Computed values

[PET-OMAD-S (machine-learned potential)] InGa6As5Sb2 (space group #44), biaxial ε∥ = +2%, (001) plane: volume per atom = 25.5 Å³ per atom
[GGA-PBEsol] TiSi3C4 (space group #25), biaxial ε∥ = -0.5%, (001) plane: volume per atom = 10.9 Å³ per atom
[r²SCAN] Pd3In (space group #71): volume per atom = 16.0 Å³ per atom
[PET-OMat-S (machine-learned potential)] Hf2NbAs (space group #123): volume per atom = 19.1 Å³ per atom
[PET-OMat-S (machine-learned potential)] CdAu2Al (space group #123): volume per atom = 18.0 Å³ per atom
[HSE06] Y2NiZnSi2 (space group #25), under 2.5 GPa pressure: volume per atom = 18.5 Å³ per atom
[LDA] WMoPt4 (space group #123): volume per atom = 14.7 Å³ per atom
[B3LYP] B8 BaO, +1.2% axial strain in the [1-100] direction: volume per atom = 21.4 Å³ per atom
[MS-PBEl] In4NP2Sb (space group #156): volume per atom = 25.5 Å³ per atom
[GFN1-xTB (tight binding)] Sn2Si3 (space group #44), under 6 GPa pressure: volume per atom = 24.2 Å³ per atom
[r²SCAN] W4Si3Ge5 (space group #44), under 15 GPa pressure: volume per atom = 13.5 Å³ per atom
[MACE-MPA-0+D3(BJ) (machine-learned potential)] CdHgZn2Te3Se (space group #8): volume per atom = 30.2 Å³ per atom
[PET-MAD-S 1.6 (machine-learned potential)] MgCO3 (space group P321), +1% uniaxial strain along [0001]: volume per atom = 9.5 Å³ per atom; vs observed: unstrained MgCO3 (R-3c): volume 9.29 Å³/atom (diffraction)
[r²SCAN] NbW4Mo (space group #156): volume per atom = 16.1 Å³ per atom
[PET-OMAD-S (machine-learned potential)] Hf3ZrSn2 (space group #115): volume per atom = 22.0 Å³ per atom
[optB88-vdW] ZrN (space group #160): volume per atom = 12.4 Å³ per atom; vs observed: ZrN (Fm-3m): volume 11.99 Å³/atom (diffraction)